Bulk modulus, by material and method

### CaFe4Sb12 (Im-3)
| source | value | notes |
|---|---|---|
| r2SCAN meta-GGA | 73.4 GPa | calculated |
| experiment | 87 GPa | filled skutterudite, 300 K, high-pressure synchrotron powder XRD |

### Gd2Sn2O7 (Fd-3m)
| source | value | notes |
|---|---|---|
| r2SCAN meta-GGA | 185 GPa | calculated |
| experiment | 193 GPa | polycrystal, ultrasonic resonance |

### cubic SrGeO3
| source | value | notes |
|---|---|---|
| PBE0 | 196 GPa | calculated |
| RPA, on the r2SCAN structure | 209 GPa | calculated |
| DFT (PBEsol) | 180 GPa | calculated |
| SCAN | 189 GPa | calculated |
| DFT-LDA | 199 GPa | calculated |
| experiment | 194 GPa | powder X-ray diffraction in a diamond anvil cell |
| experiment | 203 GPa | powder, synchrotron X-ray diffraction at 22-55 GPa |

### cinnabar (HgS) (P3221)
| source | value | notes |
|---|---|---|
| DFT (PBEsol) | 22.59 GPa | calculated |
| DFT-LDA | 39.38 GPa | calculated |
| r2SCAN+D4 | 21 GPa | calculated |
| r2SCAN+D3(BJ) | 22.9 GPa | calculated |
| r2SCAN meta-GGA | 17.62 GPa | calculated |
| experiment | 19.4 GPa | cinnabar, powder, compressibility data |

### clinopyroxene CaMnSi2O6
| source | value | notes |
|---|---|---|
| r2SCAN+U | 107 GPa | calculated |
| HSE06 hybrid DFT | 97 GPa | calculated |
| r2SCAN meta-GGA | 108 GPa | calculated |
| experiment | 97.3 GPa | single crystal, high-pressure single-crystal X-ray diffraction |

### rock-salt ThN (Fm-3m)
| source | value | notes |
|---|---|---|
| DFT (PBEsol) | 193 GPa | calculated |
| DFT-LDA | 201 GPa | calculated |
| MACE-MPA-0 (machine-learned potential) | 170.1 GPa | calculated |
| r2SCAN meta-GGA | 186.4 GPa | calculated |
| rVV10 | 172.7 GPa | calculated |
| experiment | 175 GPa | high-pressure X-ray diffraction |

### delta-YH2 (Fm-3m)
| source | value | notes |
|---|---|---|
| DFT (PBEsol) | 87.34 GPa | calculated |
| DFT-LDA | 92.1 GPa | calculated |
| PET-MAD-S 1.6 (machine-learned potential) | 70.96 GPa | calculated |
| r2SCAN meta-GGA | 85.08 GPa | calculated |
| MACE-MPA-0 (machine-learned potential) | 93.73 GPa | calculated |
| experiment | 86.4 GPa | - |
| experiment | 85.34 GPa | polycrystal, resonant ultrasound spectroscopy |

### beta-Ga2O3 (C2/m)
| source | value | notes |
|---|---|---|
| MS2 | 174 GPa | calculated |
| r2SCAN+rVV10 | 186 GPa | calculated |
| HSE06 hybrid DFT | 181 GPa | calculated |
| DFT-LDA | 183 GPa | calculated |
| DFT (PBE) | 156 GPa | calculated |
| experiment | 202 GPa | β |
| experiment | 185 GPa | β, 298 K, Voigt average of measured single-crystal stiffnesses |
| experiment | 182.6 GPa | single crystal, resonant ultrasound spectroscopy |